When the (010) surface of La2NiSnO6 (P21/c) (11.6 Å film) is calculated with DFT-PBE, the net spin moment is 0.20 μ_B/atom.
When S$_5$SeSn$_3$ (R3) is calculated with DFT (LDA), the calculated band gap is 0.87 eV.
When the (110) surface of rock-salt CaO (Fm-3m) (13.3 Å film) is calculated with DFT (LDA), the mean nearest-neighbour (NN) spacing is 2.279 Å, the slab thickness between the outermost nuclei is 11.49 Å and the minimum atomic pair distance r$_{min}$ is 2.226 Å.
We ran DFT-PBEsol on neutral palladium on the platinum site in L12 Pd$_3$Pt (32-atom cell) and found that its mean outward displacement of first-shell atoms from the defect site is 0.002 Å and its largest host-atom relaxation distance is 0.002 Å.
We ran DFT (LDA) on a sheet of SnZnS2 (R3m) (4 layers) (remark: doubtful) and found that its electron affinity (EA) is 4.62 eV.
When the (11-20) surface of PtAu (P-6m2) (7.0 Å film) is calculated with MACE-MPA-0 (machine-learned potential), the specific surface energy is 1.35 J m⁻².
Measurements on CdTe (F-43m) find a volume of 34.01 Å³/atom (diffraction). We ran BLYP on the cadmium telluride CdTe and found that its atomic volume is 37.7 Å3/atom.
When a (100) slab of intermetallic TaW (Cmmm) (9.7 Å film) is calculated with PW91 (remark: doubtful: it includes the strain energy of another functional's geometry), the specific surface energy is 3.41 J m⁻².
We ran SevenNet-0 (machine-learned potential) on chromium replacing tungsten (next to 6 Se) in SeTeW (P$\bar{6}$m2) (1 in 8) (remark: doubtful: it includes the strain energy of another functional's geometry) and found that its substitution energy E$_{sub}$ is 0.71 eV.
When intermetallic CoNiAl$_2$ (I4/mmm) is calculated with PET-OMat-S (machine-learned potential), the stiffness matrix element C44 is 126.6 GPa.
When intermetallic TiTa$_2$NbCo$_8$ (P3m1) is calculated with DFT-PBEsol, the ΔH$_f$ is -0.26 eV/atom.
When a neutral vacancy on the germanium sublattice (next to 1 C) in ordered Ge$_{1.5}$Si$_{1.5}$C (R3m) (32-atom cell, from the pure elements) is calculated with PET-OMat-S (machine-learned potential), the ΔE$_f$ is 0.11 eV.
When a (11$\bar{2}$0) slab of ordered AlP$_{0.5}$As$_{0.25}$Sb$_{0.25}$ (R3m) (8.0 Å film) is calculated with revPBE+D3(BJ), the electron affinity (EA) is 4.19 eV.
We ran DFT-r2SCAN on nitrogen replacing oxygen (site 2 of 3) in β-Li$_3$O$_4$P (1 in 16) and found that its net spin magnetisation per cell is 1 Bohr magnetons and its highest spin moment of any atom is 0.561 Bohr magnetons.
When a nanosheet of α-SeSn (3 layers) is calculated with rev-vdW-DF2, the mean nearest-neighbour (NN) spacing is 2.755 Å, the thickness excluding van der Waals radii is 14.57 Å and the average spacing between neighboring layers is 5.822 Å.
When As$_5$GaIn$_5$Sb (Cm) is calculated with DFT-r2SCAN, the ΔH$_f$ is -0.35 eV/atom.